Calculated properties

| crystal | space group | functional | average volume per atom [Å3/atom] | expt. |
|---|---|---|---|---|
| chalcopyrite copper indium diselenide | I-42d, No. 122 | HSE06 | 25 | volume = 24.24 Å³/atom (diffraction) |